Simulation summary

With LDA+U, we obtain for hexagonal ordered CsVI1.5Br1.5 (space group P-6m2) (superlattice period 1 + 1) a largest on-site spin moment of 2.705 Bohr magnetons. With BLYP, we obtain for fcc Ir (space group Fm-3m) a D(E) averaged from about 0.4 eV below to about 0.4 eV above EF of 1.000 states/eV per atom, a direction-averaged ωp of 10.54 eV and a directionally averaged resistivity–mean free path product of 3.679 10⁻¹⁶ Ω m². Experimentally, Ir (Fm-3m) has a product of resistivity and mean free path of 3.8 10⁻¹⁶ Ω m² (film, 295 K, by Fuchs' model, Fuchs-Sondheimer fit of resistivity against thickness). Calculations on rhombohedral BiFeO3 (space group R3c) with AM05 (remark: not the ground state) yield a V/N of 11.6 A^3/atom. Measurements on it find a volume of 12.46 Å³/atom (298 K, diffraction). Calculations on rhombohedral ordered Cd0.5Zn0.25Hg0.25S0.5Se0.5 (space group R3m) (superlattice period 1 + 1) with PBE+D3(BJ) yield a V/N of 25.5 A^3/atom. With DFT-LDA, we obtain for tetragonal SnZnO2 (space group P4mm) (superlattice period 3 + 3) a V/N of 14.6 A^3/atom. With r²SCAN, we obtain for monoclinic ordered Sn0.5Si0.25Ge0.25 (space group P2/m) (superlattice period 1 + 1) a mean bond length at the Ge site for 4-fold coordination of 2.599 angstrom and a mean bond length at the Si site for 4-fold coordination of 2.550 angstrom. With PET-OMat-S (machine-learned potential), we obtain for tetragonal TiMn2Co4Sb (space group P4/mmm) (superlattice period 1 + 1) a B0 of 152 GPa. Calculations on a 2D sheet of WSeTe with optB86b-vdW (remark: doubtful) yield an E_vac − E_VBM of 5.45 eV. Calculations on orthorhombic InTaSeS (space group Pmm2) (superlattice period 1 + 1) with MACE-MPA-0 (machine-learned potential) yield a Hill shear modulus of 20.60 GPa, a polycrystalline Young's modulus (Hill) of 53.97 GPa, a Poisson's ratio (Hill) of 0.310, a polycrystalline longitudinal elastic wave velocity vl of 3.201 km/s, a speed of sound (shear waves, polycrystal) of 1.679 km/s and a θD^el of 196.3 K. Calculations on tetragonal Sn2PbCaF4I4 (space group P4mm) (superlattice period 2 + 2) with DFT-LDA yield a calculated electronic band gap of 1.26 eV. Calculations on a 2D sheet of ordered In0.5Ga0.5S0.5Se0.5 (two monolayers stacked with a 180° twist, selenium over hollow sites) with HSE06@PBE yield an E_vac − E_VBM of 6.27 eV. With GGA-PBE, we obtain for wurtzite GaAs (space group P63mc) a V/N of 23.7 A^3/atom. When GaAs (F-43m) is measured, the volume is 22.59 Å³/atom (diffraction). Calculations on hexagonal MoTiS4 (space group P-6m2) with optB88-vdW yield a D(E) averaged from about 0.4 eV below to about 0.4 eV above EF of 0.212 states/eV per atom. Calculations on a 2D sheet of ordered In0.5Ga0.5Se0.5Te0.5 (parallel-stacked bilayer, Te on top of In) with r²SCAN+D3(BJ) yield a calculated electronic band gap of 1.46 eV. With SevenNet-0 (machine-learned potential), we obtain for trigonal InCuCo (space group P3m1) a Hill shear modulus of 40.24 GPa, a polycrystalline Young's modulus (Hill) of 110.0 GPa, an elastic stiffness constant C11 of 232.1 GPa, an elastic stiffness constant C12 of 163.5 GPa, an elastic stiffness constant C13 of 76.17 GPa and an elastic stiffness constant C33 of 186.3 GPa. With GGA-PBE, we obtain for monoclinic ordered Ga0.75Al0.25P0.5Sb0.25As0.25 (space group Cm) (superlattice period 1 + 1) an electron effective mass m* of 0.20 m0. Calculations on a sheet of MoSeTe (two layers, turned 180°, Te over Mo) with r²SCAN (remark: doubtful) yield an E_vac − E_VBM of 5.69 eV. With PBE+rVV10L, we obtain for a sheet of ZrS2 (two layers, turned 180°, S over S) a calculated smallest direct gap of 1.623 eV. With GGA-PBEsol, we obtain for monoclinic NiPdSiGe (space group Pm) (superlattice period 1 + 1) a formation energy from the elements of -0.47 eV atom⁻¹. With r²SCAN+D3(BJ), we obtain for a 2D sheet of antimony selenide (2L, θ = 180°, Se aligned over a deeper Se atom) an E_vac − E_VBM of 5.23 eV. With PET-OMat-S (machine-learned potential), we obtain for tetragonal RhCo (space group P4/mmm) (superlattice period 3 + 3) a formation energy from the elements of 0.05 eV atom⁻¹. With PBE+D3(BJ), we obtain for a 2D sheet of cadmium chloride (bilayer, parallel stacking, Cl over Cl) an electron affinity (EA) of 4.17 eV. Calculations on trigonal ordered Cd0.5Zn0.5S0.5Se0.5 (space group P3m1) with Stillinger-Weber (force field) yield a V/N of 23.8 A^3/atom. Calculations on zinc-blende aluminum phosphide (space group F-43m) with GFN1-xTB (tight binding) yield a B0 of 69 GPa. In experiments on AlP (F-43m), the bulk modulus is 95 GPa. Calculations on tetragonal TaSiC2 (space group I-42d) with PET-OMAD-S (machine-learned potential) yield a V/N of 12.1 A^3/atom. Calculations on a 2D sheet of zinc thioaluminate (parallel-stacked bilayer, S on top of Al) with DFT-LDA (remark: doubtful) yield a WF of 3.44 eV. Calculations on a 2D sheet of MoSSe (bilayer, one layer rotated by 180°, S directly above Se) with SevenNet-l3i5+D3(BJ) (machine-learned potential) yield an adhesion energy between the two layers of 0.403 J m-2. Calculations on Ag (space group Fm-3m) with GGA-PBEsol yield a direction-averaged ωp of 9.211 eV and a directionally averaged resistivity–mean free path product of 8.359 10⁻¹⁶ Ω m². Measurements on Ag (Fm-3m) find a plasma energy of 9.2 eV (Drude fit with constant interband permittivity). Calculations on orthorhombic ordered LaPtSi0.5Ge0.5 (space group Pmm2) (superlattice period 2 + 2) with r²SCAN yield a formation energy from the elements of -1.25 eV atom⁻¹. With r²SCAN, we obtain for a sheet of CdI2 (two layers, turned 180°, I over a deeper I) an E_vac − E_VBM of 6.58 eV. Calculations on a 2D sheet of Ta2SiS2 (bilayer, 180° twist, S on top of S) with rev-vdW-DF2 yield a WF of 5.29 eV. With PBE+D3(BJ), we obtain for a sheet of ZrAsBr (two layers, turned 180°, As over Br) (remark: doubtful) an electron affinity (EA) of 3.59 eV.